Calculations on tetragonal ordered Sr0.5Ca0.5HfO3 [P4/mmm] (using the SrCaTi2O6 cell parameters) with PBE yield a calculated smallest direct gap of 4.096 eV.

With revPBE, we obtain for tetragonal Ca2MgPbGe2 [P-4m2] (+2.4% biaxial strain parallel to (110)) (remark: doubtful) a density of states within about 0.2 eV of the Fermi level of 0.176 states/eV per atom.

With r2SCAN+D3(BJ), we obtain for rhombohedral CsBe2BO3F2 [R32] a formation energy of -3.02 eV/atom.

Calculations on YCrO3 [Pnma] (spins alternating (010) planes) with HSE06 yield a net magnetic moment of 0.00 μB/atom.

With PBEsol, we obtain for hexagonal Ag3Cu3Ga2 [P-6m2] a calculated band gap of 0.00 eV.

With LDA, we obtain for hexagonal YZn5 [P6/mmm] a formation energy of -0.34 eV/atom.

Calculations on tetragonal KAg2TaS4 [I-42m] with PBE yield a density of 4.474 g/cm³, a mean distance to the nearest neighbour of 2.479 Å, a lattice constant a of 6.630 Å, a lattice constant c of 9.525 Å and a mean distance from the Ta site to its 4 nearest neighbours of 2.297 Å.

Calculations on rhombohedral Li3Al2 [R-3m] (+2.4% biaxial strain parallel to (11-20)) with MACE-MPA-0 (machine-learned potential) yield an energy relative to the unstrained cell of 5.613 meV/atom and a mean in-plane stress, positive in tension of 2.219 GPa.

Calculations on hexagonal CdTe [P6422] (+2% uniaxial deformation along [0001]) with Stillinger-Weber (force field) yield a volume of 32.7 Å³/atom. Experimentally, unstrained CdTe (F-43m) has a volume of 34.01 Å³/atom (diffraction).

Calculations on a two-dimensional (2D) nanosheet of ordered GaSe0.75S0.25 (+1% in-plane biaxial strain) with SCAN (remark: doubtful) yield a hole mass (harmonic mean over directions) of 2.686 m_e.

Calculations on monoclinic ordered In0.4Al0.6P0.4As0.6 [Cm] (+0.8% uniaxial deformation along [001]) with PBE yield a volume of 24.7 Å³/atom.

Calculations on tetragonal ordered Mg0.5Hg0.5S [P-4m2] with PET-OMat-S (machine-learned potential) yield a lowest optical phonon at the zone centre (negative if imaginary) of 54.02 cm⁻¹.